Simulation summary

compound & symmetry & case & theory & remark & result & experiment \\
\hline
tetragonal CuO & P4$_{2}$/mmc, No. 131 & biaxially strained by +4.5% in the (100) plane & PET-MAD-S 1.6 (machine-learned potential) & - & wavenumber of the lowest-lying optical phonon at the Brillouin zone centre (negative if imaginary) 167.2 cm^-1 & - \\
BiSbSe3 & P21/m & - & r²SCAN & - & wavenumber of the lowest-lying optical phonon at the Brillouin zone centre (negative if imaginary) 24.41 cm^-1 & - \\
trigonal MgZn$_{7}$O$_{8}$ & P3m1, No. 156 & ε$_{biax}$ = +3% in the (0001) plane, all other strains zero & GGA-PBEsol & - & wavenumber of the lowest-lying optical phonon at the Brillouin zone centre (negative if imaginary) 93.30 cm^-1 & - \\
tetragonal ScZrTaO$_{6}$ & P4$_{2}$nm, No. 102 & - & r²SCAN & - & wavenumber of the lowest-lying optical phonon at the Brillouin zone centre (negative if imaginary) 64.96 cm^-1; orientationally averaged electronic relative permittivity ε$_{r}$,∞ 4.774; directionally averaged long-wavelength refractive index 2.185; optical anisotropy Δn (n$_{e}$ − n$_{o}$) 0.120 & - \\
hexagonal HfZrSi & P6$_{3}$/mmc, No. 194 & - & HSE & - & wavenumber of the lowest-lying optical phonon at the Brillouin zone centre (negative if imaginary) 92.14 cm^-1 & - \\
rhombohedral In$_{2}$Al$_{3}$N$_{3}$P$_{2}$ & R3m, No. 160 & - & r²SCAN & - & wavenumber of the lowest-lying optical phonon at the Brillouin zone centre (negative if imaginary) 50.12 cm^-1 & - \\
rhombohedral Hg$_{5}$Se$_{2}$Te$_{3}$ & R3m, No. 160 & - & GAM & - & wavenumber of the lowest-lying optical phonon at the Brillouin zone centre (negative if imaginary) 14.96 cm^-1 & - \\
trigonal Ti$_{2}$PtSSe$_{5}$ & P3m1, No. 156 & at p = 4 GPa & r²SCAN+rVV10 & - & wavenumber of the lowest-lying optical phonon at the Brillouin zone centre (negative if imaginary) 37.45 cm^-1 & - \\
cubic CSe$_{2}$ & Pa$\bar{3}$, No. 205 & - & HSE06+D3 & - & wavenumber of the lowest-lying optical phonon at the Brillouin zone centre (negative if imaginary) 15.98 cm^-1 & - \\
AgCuAsO4 & I-4 & +3% shear strain between [100] and [001] & GGA-PBEsol & - & wavenumber of the lowest-lying optical phonon at the Brillouin zone centre (negative if imaginary) 71.73 cm^-1 & - \\
cubic Rb$_{2}$LiMoF$_{6}$ & Fm$\bar{3}$m, No. 225 & with the lattice vectors of K$_{2}$LiMoF$_{6}$ & HSE & - & wavenumber of the lowest-lying optical phonon at the Brillouin zone centre (negative if imaginary) 104.0 cm^-1 & - \\
rhombohedral LaBr$_{2}$ & R3m, No. 160 & biaxially strained by -1.2% in the (0001) plane & rVV10 & - & wavenumber of the lowest-lying optical phonon at the Brillouin zone centre (negative if imaginary) 91.03 cm^-1 & - \\
rhombohedral Sn$_{2}$Ge$_{2}$SSe$_{3}$ & R3m, No. 160 & +0.75% strain applied along the [11$\bar{2}$0] axis & MACE-MPA-0 (machine-learned potential) & doubtful: it relaxed to a cell whose proportions differ from the given one's by over 8% & wavenumber of the lowest-lying optical phonon at the Brillouin zone centre (negative if imaginary) 42.41 cm^-1 & - \\
Mg2GeO4 & Cmc21 & at 5 GPa & GGA-PBEsol & - & wavenumber of the lowest-lying optical phonon at the Brillouin zone centre (negative if imaginary) 70.35 cm^-1; orientationally averaged electronic relative permittivity ε$_{r}$,∞ 3.666; directionally averaged long-wavelength refractive index 1.915 & Mg2GeO4 (Fd-3m) at ambient pressure: refractive index 1.769 (powder, at 589 nm, grain immersion in white light) \\
tetragonal Ba$_{2}$BeN$_{2}$ & I4/mmm, No. 139 & -1.5% strain applied along the [100] axis & PBEsol+D3(BJ) & - & wavenumber of the lowest-lying optical phonon at the Brillouin zone centre (negative if imaginary) 57.96 cm^-1 & - \\
orthorhombic TaNbSiGe & Pmm2, No. 25 & - & PET-MAD-S 1.6 (machine-learned potential) & - & wavenumber of the lowest-lying optical phonon at the Brillouin zone centre (negative if imaginary) 132.4 cm^-1 & - \\
monoclinic GeInF$_{5}$ & C2/c, No. 15 & with the lattice vectors of GeBiF$_{5}$ & GGA-PBEsol & - & wavenumber of the lowest-lying optical phonon at the Brillouin zone centre (negative if imaginary) -62.44 cm^-1; orientationally averaged electronic relative permittivity ε$_{r}$,∞ 2.585; directionally averaged long-wavelength refractive index 1.608 & - \\
stannite Cu$_{2}$CdSnTe$_{4}$ & - & +1.6% strain applied along the [001] axis & MACE-MPA-0 (machine-learned potential) & - & wavenumber of the lowest-lying optical phonon at the Brillouin zone centre (negative if imaginary) 44.76 cm^-1 & - \\
rhombohedral AlP$_{3}$ & R$\bar{3}$m, No. 166 & - & optPBE-vdW & - & wavenumber of the lowest-lying optical phonon at the Brillouin zone centre (negative if imaginary) 145.6 cm^-1 & - \\
cubic Pd$_{3}$Ge & Pm$\bar{3}$m, No. 221 & with the lattice vectors of Pd$_{3}$Sn & HISS & - & wavenumber of the lowest-lying optical phonon at the Brillouin zone centre (negative if imaginary) -79.33 cm^-1 & - \\
rhombohedral Mg$_{2}$Ga$_{3}$ & R$\bar{3}$m, No. 166 & - & GGA-PBEsol & - & wavenumber of the lowest-lying optical phonon at the Brillouin zone centre (negative if imaginary) 63.70 cm^-1 & - \\
monoclinic Mg$_{4}$TaNbN$_{6}$ & Cm, No. 8 & - & r²SCAN & - & wavenumber of the lowest-lying optical phonon at the Brillouin zone centre (negative if imaginary) 154.5 cm^-1; orientationally averaged electronic relative permittivity ε$_{r}$,∞ 5.063; directionally averaged long-wavelength refractive index 2.250 & - \\
tetragonal SnGeTe$_{4}$ & P$\bar{4}$2c, No. 112 & - & PET-OMat-S (machine-learned potential) & - & wavenumber of the lowest-lying optical phonon at the Brillouin zone centre (negative if imaginary) 29.22 cm^-1 & - \\
rhombohedral Ga$_{2}$B$_{2}$P$_{3}$Sb & R3m, No. 160 & with the lattice vectors of Al$_{2}$B$_{2}$P$_{3}$Sb & PET-OMAD-S (machine-learned potential) & - & wavenumber of the lowest-lying optical phonon at the Brillouin zone centre (negative if imaginary) 63.63 cm^-1 & - \\
tetragonal YPt$_{3}$P & P4mm, No. 99 & - & r²SCAN & - & wavenumber of the lowest-lying optical phonon at the Brillouin zone centre (negative if imaginary) 73.58 cm^-1 & - \\
luzonite (Cu$_{3}$AsS$_{4}$) & - & uniaxial ε_[100] = +3%, ε$_{⊥}$ = 0 & r²SCAN & - & wavenumber of the lowest-lying optical phonon at the Brillouin zone centre (negative if imaginary) 73.73 cm^-1 & - \\
HfCu & P4/nmm & - & SOGGA & - & wavenumber of the lowest-lying optical phonon at the Brillouin zone centre (negative if imaginary) 124.7 cm^-1 & - \\
cubic TiNbVW & F$\bar{4}$3m, No. 216 & - & HSEsol+SOC & - & wavenumber of the lowest-lying optical phonon at the Brillouin zone centre (negative if imaginary) 155.4 cm^-1 & - \\
rhombohedral KTlPb$_{2}$Br$_{6}$ & R3, No. 146 & - & HSE & - & wavenumber of the lowest-lying optical phonon at the Brillouin zone centre (negative if imaginary) 32.35 cm^-1 & - \\
hexagonal Ni$_{2}$Co$_{3}$Pd & P$\bar{6}$m2, No. 187 & biaxially strained by -0.5% in the (11$\bar{2}$0) plane & PET-OMat-S (machine-learned potential) & - & wavenumber of the lowest-lying optical phonon at the Brillouin zone centre (negative if imaginary) 69.55 cm^-1 & - \\
Cs2K2OIBr & I4mm, tetragonal & - & r²SCAN+D3(BJ)-ATM & - & wavenumber of the lowest-lying optical phonon at the Brillouin zone centre (negative if imaginary) 32.14 cm^-1; orientationally averaged electronic relative permittivity ε$_{r}$,∞ 2.820; directionally averaged long-wavelength refractive index 1.679 & - \\
cubic ZrAl$_{3}$ & - & - & DFT-LDA & - & wavenumber of the lowest-lying optical phonon at the Brillouin zone centre (negative if imaginary) 216.3 cm^-1 & - \\